Computed values

| formula | symmetry | system | method | heat of formation [eV per atom] | measured |
|---|---|---|---|---|---|
| CMnO7U | No. 3 | - | r²SCAN+rVV10 | -2.3 | - |
| PbS2Sn | No. 31 | - | r²SCAN+rVV10 | -0.6 | - |
| Cs5GdTe4 | No. 82 | - | PBE | -1.1 | - |
| I5MnW | No. 67 | - | r²SCAN+U+rVV10 | -0.5 | - |
| Ti4ReAl3 | I4/mmm | - | r2SCAN | -0.4 | - |
| CuLuSrTe3 | No. 62 | - | HSE06 | -1.4 | - |
| BaCe3N | No. 221 | - | PBE | -0.3 | - |
| IrNiY2 | No. 26 | NM calculation | r2SCAN | -0.6 | - |
| BaSc2OF6 | Cmmm | - | r2SCAN | -4.2 | - |
| Bi2Hf5S13 | No. 12 | - | r²SCAN+rVV10 | -1.4 | - |
| CGaTiV | No. 164 | - | r2SCAN | -0.7 | - |
| cesium palladium(IV) bromide | No. 139 | - | optB86b-vdW | -1.0 | - |
| F8MnSb | No. 2 | - | r²SCAN+U+rVV10 | -2.5 | - |
| KNiCrF6 | F-43m | - | r²SCAN+U+rVV10 | -2.8 | - |
| CuRh2Sc | No. 225 | - | r2SCAN | -0.5 | - |
| CuLiTe2 | No. 36 | NM calculation | r²SCAN+rVV10 | -0.4 | - |
| LiPd2Al | Fm-3m | - | r2SCAN | -0.8 | - |
| As6K5Ni2Sn6 | No. 156 | - | r2SCAN | -0.4 | - |
| γ''-NbNi3 | No. 139 | - | PBE | -0.3 | NbNi3 (Pmmn): formation enthalpy = -130 kJ/mol (give or take 0.049, by calorimetry) |
| DyPrRh2 | No. 225 | - | PBE | -0.7 | - |
| Nb2O11Tm4 | No. 1 | - | PBE | -3.3 | - |
| IrPtCu2 | P4/mmm | - | PBE | 0.1 | - |
| CoLi2S2 | No. 115 | - | r2SCAN | -1.0 | - |
| Mn6Na5P6 | No. 35 | - | r2SCAN | -0.7 | - |
| NaMnP | Pnma | - | r2SCAN | -0.6 | - |
| K3LaSb2 | No. 122 | - | r²SCAN+rVV10 | -0.8 | - |
| Ba2ThHfO6 | Fm-3m | - | r2SCAN | -3.6 | - |
| FeF4 | I4/mmm | - | r2SCAN | -2.2 | - |
| INbO2 | No. 62 | - | r²SCAN+rVV10 | -2.2 | - |
| Be10Mn3O16 | P2/m | - | r²SCAN+U | -2.6 | - |
| Fe7Na4O12 | No. 5 | - | r2SCAN | -1.7 | - |
| Rh2Pt | C2/m | - | PBEsol | 0.0 | - |